Simulation summary

DFT (r2SCAN) run on silicon, (001) surface plane, hydrogen-terminated film, 8.2 Å thick finished: γ (relative to bulk and molecular H2) = 0.519 J m-2
rSCAN run on BP in P63/mmc, sheet, 3 layers finished: calculated Eg (direct) = 0.303 eV [lab value: BP (F-43m): smallest direct gap = 4.25 eV (film, photo- and electroreflectance)]
PBE+D3(BJ) run on CdSb in Pbca, (010) surface, 12.2 Å film (remark: doubtful: it includes the strain energy of another functional's geometry) finished: γ_surf = 0.60 J m-2
DFT (PBE) run on Mg3ZnGe4O12 in C2 finished: volume = 11.4 Å³ per atom
hybrid DFT (HSE06) run on RbKSn8P6O24 in R3 (remark: doubtful: it includes the strain energy of another functional's geometry) finished: ΔH_mix relative to KSn4P3O12 (R3c) and RbSn4P3O12 (R3c) = 0.754 meV per atom
DFT (LDA) run on FeCo2NiB2 in Cm, no. 8 (remark: doubtful: it includes the strain energy of another functional's geometry) finished: ΔEf = -0.28 eV/atom
LDA+SOC run on orthorhombic germanium monosulfide in Pnma, no. 62, two-dimensional (2D) nanosheet, 3-layer slab finished: electron affinity (EA) = 3.83 eV [lab value: GeS (Pnma): electron affinity = 4.11 eV (photoemission ionisation energy minus band gap)]
DFT (LDA) run on TaW2SnSe3S5 in P3m1, neutral Se vacancy (next to 3 W), 48-atom cell, from the pure elements (remark: doubtful: it includes the strain energy of another functional's geometry) finished: ΔEf = 3.38 eV
DFT (PBEsol) run on TaWSi4 in Cmmm, neutral Si vacancy (next to 5 Si, 3 Ta and 2 W), 36-atom cell finished: mean density of states in a window of roughly ±0.4 eV centred on EF = 0.339 states/eV per atom
PBE+D4 run on ordered Cd0.25Hg0.25Zn0.5S in P3m1, no. 156, (11-20) surface plane, 10.0 Å thin film finished: electron affinity (EA) = 4.39 eV
DFT (r2SCAN) run on AlTaCSi in R3m, no. 160, (11-20) surface plane, 6.1 Å thin film finished: mean density of states in a window of roughly ±0.2 eV centred on EF = 0.404 states/eV per atom
optB88-vdW run on AlBN2, (11-20) film, about 7 Å thick (on the ordered crystal's own axes), with Sc for the outermost Al finished: calculated band gap = 1.91 eV
MACE-MPA-0+D3(BJ) (machine-learned potential) run on Sb4AsTe4Br in Cm, sheet, 1 layer finished: ΔEf = -0.09 eV/atom
MACE-MPA-0 (machine-learned potential) run on ordered Ta0.5Nb0.5N in Imm2, no. 44, (100) surface plane, 8.9 Å thin film finished: γ_surf = 2.57 J m-2
DFT (PBE) run on STO in R3m, no. 160, vanadium substitutional on titanium, 25% V doping finished: calculated widest gap in the density of states around EF = 1.343 eV, calculated gap between the highest occupied and lowest unoccupied levels = 0.000 eV [lab value: SrTiO3 (perovskite): band gap = 3.2 eV (n-type anode, band-gap light photon energy)]
mBJ run on monoclinic cesium bisulfate, fluorine substitutional on oxygen (site 3 of 4), 1 out of 16 finished: calculated gap between the highest occupied and lowest unoccupied levels = 4.975 eV